Computed values

Within GGA-PBEsol, Ag3BiKRb2Sb [R3m] is found to have a lowest zone-center optical phonon frequency (negative if imaginary) of 44.59 1/cm, a mean clamped-ion dielectric constant of 8.968 and a directionally averaged long-wavelength refractive index of 2.995.

Within MACE-MPA-0 (machine-learned potential), NiPt [P2/m] ([001] axis strained uniaxially by +3%) is found to have an E(ε) − E(0) of 7.311 meV per atom and a uniaxial stress σ (positive in tension) of 5.634 GPa.

Ni2VZn3 [P4/mmm] was studied in HSE, where its density of electronic states g(E) within roughly 0.2 eV on either side of the Fermi level equals 0.327 states/eV per atom.

GeLi2Se4Sr [I-42m] (P = 1.5 GPa) was studied in DFT-LDA, where its theoretical Eg^dir equals 0.974 eV.

HfO4Zr [I41/a] ((001)-plane biaxial strain: +0.5%) was studied in GGA-PBEsol, where its E(ε) − E(0) equals 0.854 meV per atom and its direction-averaged in-plane stress σip (positive for tension) equals 2.910 GPa.

CdHgSSe [P3m1] ((0001)-plane biaxial strain: -2.4%) was studied in PBEsol+D3(BJ) (remark: without LO-TO splitting), where its top zone-centre optical mode equals 285 1/cm.

Within OFR2, VMoSe3Te [Cm] (remark: doubtful: it includes the strain energy of another functional's geometry) is found to have an E_f of -0.60 eV atom⁻¹.

When AgC2N3 (Pnma) at ambient pressure is measured, the volume is 14.53 Å³/atom (diffraction). AgC2N3 [Pnma] (at 6 GPa) was studied in HSE, where its cell volume per atom equals 12.4 Å³/atom.

Within PBEsol+DMFT, Co6Ir [R-3m] is found to have a largest paramagnetic-state d-shell local moment at long times of 0.913 Bohr magnetons, a maximum equal-time d-shell moment of 1.669 Bohr magnetons and a QP mass enhancement of 2.289.

Co3MnNi3Pt [P4mm] was studied in PET-OMat-S (machine-learned potential), where its shear modulus (VRH average) equals 89.04 GPa, its Young's modulus E in the Hill approximation equals 226.4 GPa, its elastic stiffness c11 equals 244.2 GPa, its elastic stiffness c12 equals 135.4 GPa, its elastic stiffness c13 equals 124.9 GPa and its elastic stiffness c33 equals 228.4 GPa.

Within r²SCAN, LuO7Ti2Y [C2] is found to have a ρ of 4.902 g cm⁻³, a mean nearest-neighbor separation of 1.901 Å, a lattice parameter a of 6.681 Å, a b lattice parameter of 9.317 Å, a lattice parameter c of 5.229 Å and a β angle of the conventional unit cell of 101.0 °.

Cu3Ag6In2 [C2/m] was studied in GGA-PBEsol, where its bulk modulus equals 116 GPa.

MnPtGa2 [P4/mmm] was studied in MS-B86bl (remark: not the ground state; doubtful: it includes the strain energy of another functional's geometry), where its E_f equals -0.38 eV atom⁻¹.

Within r2SCAN+D3(BJ), C20H20S2 [P-1] is found to have a longest H bond length in the first coordination shell of 1.095 Å.

Co2Hf3Li3 [P-62m] was studied in SevenNet-0 (machine-learned potential) (remark: doubtful: it relaxed to a cell whose proportions differ from the given one's by over 8%), where its cell volume per atom equals 16.9 Å³/atom.

AlCr3 [Pm-3n] was studied in SevenNet-0 (machine-learned potential), where its cell volume per atom equals 12.3 Å³/atom.